DFT results

1. CdI2-type SnSe2: PBE+D3(BJ) volume per atom 25.6 Å³/atom; vs lab value: volume = 25.64 Å³/atom (diffraction)